Computed values

- Li2PtGa (space group F-43m): PET-OMAD-S (machine-learned potential) volume 13.4 Å^3/atom [observed: volume = 13.97 Å³/atom (diffraction)]
- beta-Li3Sb: GW (G0W0@PBE) theoretical minimum direct band gap 3.129 eV [observed: Li3Sb (Fm-3m): smallest direct gap = 3.1 eV (film, optical)]
- TiAl (space group P-3m1), 2 + 2 superlattice: PBEsol resistivity ρ at 300 K 44.3 μΩ·cm [observed: TiAl (phase not stated): resistivity = 48.5 μΩ cm (fused sample)]
- fcc Li: r2SCAN density of states within about 0.4 eV of the Fermi energy 0.452 states/eV per atom
- α-quartz SiO2 (space group P3121), +3% biaxial strain in the (0001) plane: r2SCAN theoretical minimum direct band gap 6.597 eV [observed: unstrained SiO2 (P42/mnm): optical gap = 8.75 eV (single crystal, 290 K, optical absorption threshold)]
- dolomite CaMgC2O6 (space group R-3): PBE CBM effective mass 2.12 m_0
- MgO (space group Fm-3m), -0.8% uniaxial strain along [001]: PBEsol CBM effective mass 0.35 m_0
- zinc-blende ZnSe (space group F-43m): SCAN volume 22.5 Å^3/atom [observed: volume = 22.76 Å³/atom (diffraction)]